compound	space group	system	method	mean atomic volume [Å³ per atom]	experiment
CdPdHf$_4$	C2/m	-	PBE	21	-
tausonite (TiSrO$_3$)	-	-	r²SCAN	12	volume = 11.91 Å³/atom (diffraction)
hcp Cd	P6$_3$/mmc	-4.5% biaxial strain in the (0001) plane	r²SCAN	21	unstrained Cd (P63/mmc): volume = 21.59 Å³/atom (diffraction)
Cu3AsSe4	I-42m	-	PBE	22	-